Simulation summary

calcium dichloride, 2D sheet, bilayer, one layer rotated by 180°, Cl directly above Cl
functional: PBEsol+D3(BJ)
EA: 2.58 eV

CrMo (space group Cmmm), (3+3) SL
functional: DFT-PBEsol
calculated energy band gap: 0.00 eV

BaSrNbTiO$_6$ (space group P4/mmm), (2+2) SL
functional: DFT-r2SCAN
calculated energy band gap: 0.00 eV

GeBiSbS$_4$, 2D sheet, bilayer, one layer rotated by 180°, S over deeper-lying S
functional: rev-vdW-DF2
remark: doubtful
workfunction: 6.27 eV

Th$_2$SiGeTe$_2$ (space group P4/nmm), (2+2) SL
functional: DFT-r2SCAN
remark: doubtful: the k-mesh, or the interpolation on it, may be too coarse
density of states within about 0.4 eV of the Fermi energy: 0.214 states/eV per atom

Mn2Co2SbAs (space group P-4m2), 1 + 1 superlattice
functional: PET-OMat-S (machine-learned potential)
bulk modulus K: 132 GPa

Ga2Al2AsP2Sb (space group Pm)
functional: GFN1-xTB (tight binding)
V/N: 23.2 Å3/atom

Ni$_4$GeSi$_3$ (space group Pm)
functional: DFT (LDA)
density of states within about 0.4 eV of the Fermi energy: 0.281 states/eV per atom

tungstic oxide (space group Pm$\bar{3}$m)
functional: DFT-PBE
V/N: 14.1 Å3/atom
lab value: WO3 (P21/c): volume 13.22 Å³/atom (diffraction)

In$_2$GaAs$_2$Sb (space group P3m1)
functional: DFT-PBE
calculated energy band gap: 0.00 eV

Ti$_2$TaNbRu$_4$ (space group P4/mmm), (2+2) SL
functional: DFT-PBEsol
remark: doubtful: differences from other cells or methods may come from unequal k-meshes, smearings or other settings
mean nearest-neighbour distance: 2.651 Å
a-axis lattice constant: 3.051 Å
lattice parameter c: 25.41 Å
average bond length from Ta to its 14 closest atoms: 2.874 Å
average bond length from Nb to its 14 closest atoms: 2.894 Å

Cd$_2$AsCl (space group P3m1)
functional: RPBE
remark: doubtful: it relaxed to a cell whose proportions differ from the given one's by over 8%
V/N: 35.4 Å3/atom

trigonal Al2GaInN4 (space group P3m1, #156), 2/2 superlattice
functional: DFT (LDA)
V/N: 11.6 Å3/atom

Pt$_2$NiPdGe$_4$ (space group P2$_1$), (2+2) SL
functional: DFT (LDA)
ΔH$_f$: -0.47 eV/atom

Ga6As4BiSb (space group Pmn21), 2 + 2 superlattice
functional: DFT-HSE06
remark: doubtful: the step to a band edge, which was taken from another method's bands, may not hold here
calculated energy band gap: 0.00 eV

gamma-MoNi$_3$
functional: DFT-PBE
density of states within about 0.4 eV of the Fermi energy: 0.799 states/eV per atom